Calculated properties

CuAlTe2 (space group I-42d), (110) surface by the study of adsorption in HSE06 (starting from r2SCAN's structures) -> HSE06 adsorption energy of CO -0.49 eV
Sc9Te2 (space group Cmc21) by r2SCAN+rVV10 -> shear modulus of elasticity 39 GPa, elastic modulus 98 GPa
ordered Cu3Ta0.5Nb0.5Te4 (space group P-4m2) by DFT (r2SCAN) -> magnetization M 0.00 μB/atom
double perovskite Ba2MnMoO6 by DFT (r2SCAN) -> largest site-resolved magnetic moment 4.13 μB, saturation magnetization 0.00 T, energy by which FM order is favored over the best competing order -23 meV per magnetic atom [expt.: ordered moment = 4.04 μB (cubic rock-salt-ordered double perovskite, powder, for Mn, neutron diffraction)]
PrAg2Al3 (space group P6/mmm) by DFT (r2SCAN) (remark: 4f moments left out) -> magnetization M 0.00 μB/atom
CsTeSe3 (space group P21/c) by hybrid DFT (HSE06) -> calculated minimum direct energy gap 1.62 eV, calculated band gap with SOC 1.27 eV
Nb2MoB2 (space group P4/mbm) by DFT (r2SCAN) -> formation energy -0.72 eV/atom
Ta3Nb2Ge4 (space group P2_1/c) by DFT (r2SCAN) -> bulk modulus B0 173 GPa
Na4MgGe2Se6 (space group C2) by hybrid DFT (HSE06) -> calculated Eg 2.84 eV [expt.: band gap = 2.53 eV]
ordered Cd0.2Zn0.8Te (space group I-4) by derived from HSE06, and from the study of doping limits (r2SCAN+rVV10, against HSE06's band edges) -> Fermi energy range ΔEF between the two doping limits 2.32 eV
ordered Hf1.5Ti0.5N(001) surface (space group Amm2) by RPBE -> RPBE ΔE_ads(*N) -2.01 eV
AgHg2AlSe4 (space group I-42m) by DD-RSH-CAM with spin-orbit coupling -> calculated Eg 1.22 eV
HfVO4 (space group P2/c) by r2SCAN+U -> atomic volume 10.3 Å³/atom
CaMoO4 (space group I41/amd) by DFT (r2SCAN) -> theoretical density 3.72 g/cm³, formation energy ΔEcp relative to the most competing phases 43 meV/atom, atomisation energy per atom 5.89 eV/atom [expt.: CaMoO4 (powellite, I41/a): density = 4.23 g/cm³]
Y2Ni2In (space group P4/mbm) by DFT (r2SCAN) -> theoretical density 6.85 g/cm³, formation energy ΔEcp relative to the most competing phases 34 meV/atom, atomisation energy per atom 4.49 eV/atom, DOS at EF 0.63 per eV per atom
LaMg2Ni9(01-15) surface (space group R-3m) by DFT (r2SCAN) -> work function φ 3.67 eV
Mg3Pt3Zn2 (space group Immm) by DFT (r2SCAN) -> atomic volume 15.2 Å³/atom
Pd13Ga5 (space group C2/m) by DFT (r2SCAN) -> shear modulus of elasticity 53 GPa, elastic modulus 145 GPa
PbLa2S4 (space group I-42d) by r2SCAN+rVV10 -> magnetization M 0.00 μB/atom
Sc2In4O9 (space group P-3c1) by DFT (PBEsol) -> formation energy -2.27 eV/atom
LiGa(BO3)(OH)·H2O (space group Cc) by r2SCAN+rVV10 -> theoretical density 2.43 g/cm³, formation energy ΔEcp relative to the most competing phases 31 meV/atom, atomisation energy per atom 4.76 eV/atom
GdInO3 (gadolinium indate) (space group P6_3/mmc) by DFT (r2SCAN) -> largest site-resolved magnetic moment 6.87 μB, saturation magnetization 0.00 T, energy by which FM order is favored over the best competing order -3 meV per magnetic atom
K3SbS4 (space group I-43m), (110) surface by DFT (r2SCAN) -> E_surf 0.26 J/m2
Zr3Cu4Si2(10-10) surface (space group P-62m) by DFT (r2SCAN) -> E_surf 2.16 J/m2
SrMg2Bi2 (space group P-3m1) by hybrid DFT (HSE06) -> calculated minimum direct energy gap 1.13 eV, calculated band gap with SOC 0.48 eV
CdAl4Sb4Te (space group R3m) by DFT (r2SCAN) -> calculated Eg 1.56 eV
Fe8TaO4(PO4)7 (space group P1) by r2SCAN+U -> magnetization M 0.00 μB/atom
AgZn2InTe4 (space group I-4), neutral V_Zn defect, Zn-rich chemical potentials by r2SCAN+rVV10 -> formation enthalpy 2.09 eV
ordered Ga0.2Al0.8Sb (space group Imm2) by HSE06+D3 -> calculated minimum direct energy gap 1.79 eV, calculated band gap with SOC 1.35 eV, theoretical density 4.65 g/cm³, formation energy ΔEcp relative to the most competing phases 2 meV/atom [expt.: Ga0.2Al0.8Sb (alloy, F-43m): band gap = 1.49 eV (300 K, cast ingot, p-type 8.6e17 to 2.8e18 cm-3, optical)]
MgScAlO4 (space group R3m) by r2SCAN+rVV10, averaged at 300 K -> average hole effective mass 2.66 mₑ
ErPtIn (space group P-62m) by DFT (r2SCAN) -> atomic volume 21.1 Å³/atom [expt.: volume = 20.89 Å³/atom (diffraction)]
Ba3Ge2B6O16 (space group P-1) by DD-r2SCANH with spin-orbit coupling -> bandgap difference (lowest direct − fundamental, DD-r2SCANH) 0.10 eV